Simulation summary

GGA-PBEsol predicts that Sn3Ge2 in Cm has a lattice constant a of 10.81 Å, a lattice constant b of 5.351 Å, a lattice constant c of 8.421 Å and a β of the conventional cell of 105.3 °.

r²SCAN predicts that tetragonal ClIPb in P4/nmm has a lattice constant a of 4.702 Å, a lattice constant c of 8.457 Å, a density of 6.565 g/cm³, a mean distance to the nearest neighbour of 3.166 Å and a shortest distance between two atoms of 2.981 Å.

r²SCAN gives spinel MgV2O4 in Fd-3m (remark: not the ground state) a lattice constant a of 8.397 Å. As measured, MgV2O4 (Fd-3m) has a = 8.432 Å.

r²SCAN predicts that As substituting for Te (site 4 of 4) in a sheet of ZrTiSe2Te2 (1 in 12) has a lattice constant a of 3.765 Å, a lattice constant b of 13.15 Å, a height between the outermost atoms of 3.724 Å, a mean distance from the doped site to its 3 nearest neighbours of 2.555 Å and a change in area per atom of -0.624 %.